First-principles data

1. AlPN₂, isolated sheet, -0.8% equibiaxial in-plane strain: DFT (PBE) (remark: doubtful) directional harmonic mean hole mass ⟨1/mh*⟩⁻¹ 1.625 mₑ
2. SeMoO6 in P4/mmm: DFT (PBE) mean atomic volume 13.3 Å³/atom
3. ZrTiSiGe in Pmmm: PET-OMAD-S (machine-learned potential) mean atomic volume 16.5 Å³/atom
4. NaTaO₃ in R-3: DFT (PBEsol) mean atomic volume 12.8 Å³/atom; vs measured: NaTaO3 (Pnma): volume = 12.54 Å³/atom (diffraction)